Computed values

rhombohedral ordered Hg₀.₂Cd₀.₈S (space group R3m)
functional: HSE06
computed least direct gap: 1.54 eV
computed band gap with spin-orbit coupling: 1.53 eV

sinhalite (AlBMgO₄)
functional: HSE06
computed least direct gap: 8.41 eV
density: 3.47 g/cm³
energy above competing phases: -14 meV/atom
measured: density = 3.5 g/cm³ (sinhalite)

monoclinic magnesium metavanadate (MgV₂O₆) (space group C2/m)
functional: HSEsol
computed least direct gap: 4.47 eV
density: 3.21 g/cm³
energy above competing phases: 9 meV/atom

monoclinic nickel oxalate (NiC₂O₄) (space group P2₁/c)
functional: r²SCAN+U
computed least direct gap: 3.95 eV

scheelite-type lanthanum arsenate
functional: HSE06
computed least direct gap: 6.26 eV
computed band gap with spin-orbit coupling: 6.25 eV

AgCuHgSnSe4 (space group I-4)
functional: HSE06
computed least direct gap: 0.27 eV
computed band gap with spin-orbit coupling: 0.18 eV

zinc-blende beryllium selenide (space group F4̄3m)
functional: r²SCAN+rVV10
computed least direct gap: 5.05 eV
measured: smallest direct gap = 5.5 eV (zincblende, direct gap at zone centre)

tetragonal AsAu₂CuS₄ (space group I4̄2m)
functional: HSE06
computed least direct gap: 0.25 eV
computed band gap with spin-orbit coupling: 0.14 eV
density: 6.56 g/cm³
energy above competing phases: 176 meV/atom

LiU3O8 (space group Amm2)
functional: HSE06
computed least direct gap: 3.48 eV

Ag4SiO4 (space group P42/n)
functional: HSE06
computed least direct gap: 2.38 eV
computed band gap with spin-orbit coupling: 1.78 eV

tetragonal bismuth oxyselenide (Bi₂O₂Se) (space group I4/mmm)
functional: HSE06
computed least direct gap: 2.12 eV
computed band gap with spin-orbit coupling: 0.82 eV

cubic PtSeSn (space group P2₁3)
functional: HSE06
computed least direct gap: 1.10 eV

low-temperature monoclinic barium bismuthate (space group P2₁/c)
functional: HSE06
computed least direct gap: 2.06 eV
computed band gap with spin-orbit coupling: 0.81 eV
density: 7.97 g/cm³
energy above competing phases: -15 meV/atom
measured: BaBiO3 (orthorhombic): density = 7.88 g/cm³

Ag2BeSiTe4 (space group I-4)
functional: r2SCAN
computed least direct gap: 1.39 eV

cubic ordered Hg₀.₂₅Cd₀.₇₅Te (space group P4̄3m)
functional: HSE06
computed least direct gap: 1.12 eV
computed band gap with spin-orbit coupling: 0.82 eV
measured: Hg0.25Cd0.75Te (alloy, F-43m): optical gap = 1.15 eV (film, electrodeposited as x = 0.72, annealed at 300 C with Hg loss, optical absorption)

monoclinic rubidium cadmium bromide (RbCdBr₃) (space group C2/c)
functional: HSE06
computed least direct gap: 2.51 eV

tetragonal AsCrFeO₃Sr₂ (space group P4/nmm)
functional: HSE06
computed least direct gap: 1.30 eV

orthorhombic Lu₂SSe₂ (space group Fddd)
functional: HSE06
computed least direct gap: 2.14 eV
computed band gap with spin-orbit coupling: 1.91 eV

orthorhombic bismuth tungstate (Bi₂WO₆) (space group Aea2)
functional: HSE06
computed least direct gap: 3.32 eV

monoclinic As₂Ba₅O₂ (space group C2/m)
functional: HSE06
computed least direct gap: 1.76 eV
computed band gap with spin-orbit coupling: 1.70 eV

orthorhombic Cu₂GeS₂Se₂Zn (space group Pmn2₁)
functional: HSE06+D3
computed least direct gap: 1.67 eV
computed band gap with spin-orbit coupling: 1.66 eV
density: 5.16 g/cm³
energy above competing phases: -1 meV/atom
measured: Cu2GeS2Se2Zn (alloy, I-4): band gap = 1.69 eV (film, external quantum efficiency edge)

hexagonal AgS₇SiSm₃ (space group P6₃)
functional: HSE06
remark: 4f levels left out
computed least direct gap: 2.82 eV

orthorhombic AsCuMg (space group Pnma)
functional: HSE06
computed least direct gap: 0.57 eV
computed band gap with spin-orbit coupling: 0.42 eV

orthorhombic sodium peroxide (Na₂O₂) (space group Immm)
functional: HSE06
computed least direct gap: 4.20 eV
density: 2.47 g/cm³
energy above competing phases: -71 meV/atom
measured: Na2O2 (hexagonal, P-62m): density = 2.6 g/cm³